Simulation summary

At the the study of doping limits (r2SCAN, against HSE06's band edges) level, InCa₃N₃ [#176] shows a n-type doping limit below the conduction-band bottom of -0.77 eV and a p-type doping limit above the valence-band top of 0.91 eV.
At the DFT (r2SCAN) level, the (131) surface plane of Cr₃CN [#63] shows a work function of 4.3 eV.
At the DFT (r2SCAN) level, Hf₃SiO₈ [#121] shows a depth of the self-trapped hole's level of 1.86 eV and a hole self-trapping energy of 0.667 eV.
According to DFT (r2SCAN), the (10-1) surface of MgSc5N6 [C2/m] has a work function of 4.6 eV.
According to hybrid DFT (HSE06), WLu₆O₁₂ [#148] has a calculated band gap of 4.3 eV.
According to r2SCAN+rVV10, AlZr₃N [#63] has an elongation of the equilibrium shape of 1, a flatness of the equilibrium shape of 1.05, a share of the equilibrium shape on its main form of face of 26.1 %, a mean surface energy of the equilibrium shape of 2.20 J/m², a formation energy of a 5 nm particle of -0.824 eV per atom and a sphericity of the equilibrium shape of 0.95.
At the DFT (r2SCAN) level, RhMoP [#62] shows an energy of formation of -0.6 eV per atom.
According to DFT (r2SCAN), BiPd₄₀Mg₈Sb₇ [#139] has a density of 9.66 g/cm³, an energy above competing phases of 4 meV/atom, a cohesive energy of 4.02 eV/atom and a states at Fermi level of 0.25 per eV per atom.
According to DFT (r2SCAN), the (100) surface of Cu2AlBO4 [I-4] has a surface energy of 0.9 J/m².
At the DFT (r2SCAN) level, F in an interstitial position in PdFe₃ [#225] (remark: with a doubt in its output) shows a binding energy of one added F atom of 0.04 eV.
According to r2SCAN+rVV10, Rb₃S₂H [#14] has a bulk modulus of 14 GPa.
At the DFT (r2SCAN) level, HfZr3N4 [R-3m] shows a shear modulus of 160 GPa and a Young's modulus of 401 GPa.
According to G0W0 with spin-orbit coupling, SnBeAsP [#9] has a calculated band gap of 1.5 eV.
At the DFT (r2SCAN) level, Zr₂Se₃ [#12] shows a volume of 23 Å³ per atom.
At the HSEsol level, Hg₇CaCs₁₆I₈Br₂₄ [#8] shows an energy of formation of -1.4 eV per atom.
According to RPBE, the (110) surface plane of Pd₂B [#58] has a work function of 4.2 eV.
Experiment gives Al2S3 (wurtzite) a band gap of 4.1 eV (298 K). According to DD-r2SCANH, Al2S3 [Cc] has a calculated band gap of 4.4 eV.
At the DFT-PBEsol level, the (10-11) surface of Sr2Pb(AsO4)2 [R-3m] (remark: perhaps lowered by a distortion) shows a surface energy of 0.9 J/m².
According to DFT (r2SCAN), the (113) surface plane of RhMg₂Ce [#63] has a work function of 3.0 eV.
At the DFT (r2SCAN) level, Mg₂AlO₅B [#55] (spin polarization neglected) shows an energy of formation of -3.0 eV per atom.
According to r2SCAN+U+rVV10, CuNi3O4 [Cmmm] has a density of 6.86 g/cm³ and an energy above competing phases of 44 meV/atom.
According to hybrid DFT (HSE06), K₃SbSeS₃ [#161] has a calculated band gap of 3.2 eV.
According to a photovoltaic cell's simulation (drift-diffusion, with HSE06's gap and AMSET on r2SCAN's bands), Al₂GaTe₃ [#12] (light: sun, lifetime: 1, gap: HSE06, bands: semilocal) has a cell efficiency in sunlight of 9.3 %, an open-circuit voltage in sunlight of 1.30 V, a short-circuit current per watt in sunlight of 87 mA/W and a fill factor in sunlight of 82 %.
According to r2SCAN+rVV10, UPr₃N₄ [#13] (remark: 4f levels left out) has a calculated band gap of 0.0 eV.
At the DFT (r2SCAN) level, AlAgSc₂ [#123] shows a volume of 20 Å³ per atom.
At the r2SCAN+rVV10 level, the (001) surface plane of Nb₅S₂ [#139] shows a surface energy of 0.4 J/m².
According to DFT (r2SCAN), the (10-10) surface of Nb4ZnGaC2 [P-6m2] (slab: large) has an adsorption energy of F by r2SCAN of -2.49 eV.
At the DFT (r2SCAN) level, AlZnIr₂ [#123] shows a volume of 13 Å³ per atom.
At the DFT-PBEsol level, α-AlYbB₄ shows a bulk modulus of 179 GPa.
At the PBEsol with ACBN0's U's level, ilmenite-type zinc metagermanate [#148] shows a mean U of the most electronegative anion's p shell by ACBN0 of 5.6 eV.
At the DFT (r2SCAN) level, geikielite (MgTiO3) [R-3] shows a density-of-states mass of the electrons of 18.39 mₑ, a density-of-states mass of the holes of 15.04 mₑ, an electrons' least distance to the next band, among the states near their edge of 0.03 eV, an electron mass in the lightest direction of 4.09 mₑ, an electron mass in the heaviest direction of 12.62 mₑ and a distance from the electrons' edge to the other spin's of 0.00 eV.
At the a Pourbaix diagram (r2SCAN, with tabulated energies of ions and oxides) level, Ga2TeSe2 [I41md] (pH: 7) shows a driving force to decompose in water at pH 7 and 1.23 V of 3.56 eV per atom, a share of its atoms other than O and H that dissolve or leave as gas at pH 7 and 1.23 V of 40 % and a volume of the solids with oxygen that it turns into at pH 7 and 1.23 V, over its own of 0.6.